AlIn3Sc3N7 (Cm), (001) in-plane biaxial strain of +3% by DFT-PBEsol → V/N 11.9 Å³/atom
SnW2TaSe8 (Pmm2) by PET-OMat-S (machine-learned potential) (remark: doubtful: it includes the strain energy of another functional's geometry) → formation enthalpy -0.37 eV atom⁻¹
BaReBi2 (I-4m2) by DFT-PBE → electronic DOS in a window of about ±0.2 eV centered on the Fermi energy 0.818 states/eV per atom
rhombohedral InSe, uniaxially strained by +0.75% along [11-20] by DFT (LDA) (remark: doubtful: the gap is so narrow that the bands may be crossed or inverted) → calculated E_gap 0.08 eV; vs experiment: unstrained InSe (γ, R3m): band gap 1.25 eV (single crystal, 298 K, PL peak energy, exfoliated multilayer flake about 20 nm thick, photoluminescence)
TiPbO3 (Amm2) by DFT-PBE → V/N 13.1 Å³/atom; vs experiment: TiPbO3 (P4mm): volume 12.66 Å³/atom (90 K, diffraction)
BAs (Fmm2) by rVV10 → V/N 19.4 Å³/atom; vs experiment: BAs (F-43m): volume 13.63 Å³/atom (diffraction)
Li3Sb (Fm-3m) by PBE+D3 → lowest ω_opt(Γ) (< 0 if imaginary) 186.9 cm⁻¹
Sn2CdO5 (Cmcm), (001) in-plane biaxial strain of -1.5% by DFT-PBE → calculated E_gap 0.53 eV
SnSi2 (P3m1), with the lattice vectors of GeSi2 by WC → calculated E_gap 0.00 eV
PtZrS4 (P2/m) by PBE+D3(BJ) → lowest ω_opt(Γ) (< 0 if imaginary) -119.7 cm⁻¹
BiCdLi (F-43m) by DFT-r2SCAN → bulk elastic modulus 37 GPa
HgCd6SeTe6 (Cm) by Stillinger-Weber (force field) → bulk elastic modulus 44 GPa